cubic Pd4AuY (F-43m)
functional: PET-OMat-S (machine-learned potential)
atomic volume: 18 Å³ per atom

trigonal Sc3C2 (P-3m1)
functional: OFR2
ΔEf: -0.6 eV atom⁻¹

tetragonal PtPdLa2Ge2N2 (P-4m2), +1.6% uniaxial strain along [110]
functional: TM
mean density of states in a window of roughly ±0.2 eV centred on EF: 0.406 states/eV per atom

M'-type TaYO4
functional: hybrid DFT (HSE06)
calculated minimum direct energy gap: 6.168 eV
hole effective mass mh* harmonically averaged over directions: 1.893 m₀
measured: TaYO4 (C2/c): band gap 5.0 eV (transmittance)

CoNiPt2 (P-6m2)
functional: SOGGA
net magnetic moment μ: 0.8 Bohr magnetons per atom

tetragonal NiPdPt2Mn2 (P4mm)
functional: SCAN+rVV10
remark: doubtful
atomic volume: 14 Å³ per atom

orthorhombic ordered Cd0.4Hg0.6S0.4Te0.6 (Imm2)
functional: hybrid DFT (HSE06)
calculated band-gap energy: 0.0 eV

C4H3IN2 (Pnma)
functional: ωB97X
remark: doubtful: the cells may differ in a second way, such as a distortion that only some of them made, so their differences needn't come from the stated change
calculated band-gap energy: 8.6 eV

orthorhombic ordered In0.5Ga0.5Se0.25Te0.75 (Fmm2)
functional: optB88-vdW
remark: doubtful: it includes the strain energy of another functional's geometry
ΔEf: -0.3 eV atom⁻¹

cubic BiAg3Se4 (P-43m)
functional: SG4
remark: without LO-TO splitting
highest Γ-point phonon frequency: 174 cm-1

hexagonal SnTi2N (P6_3/mmc), +1% biaxial strain in the (0001) plane
functional: DFT-PBEsol
atomic volume: 14 Å³ per atom

hexagonal Al3Co (P6_3/mmc), +1.5% uniaxial strain along [0001]
functional: PBEsol+DMFT
calculated band-gap energy: 0.0 eV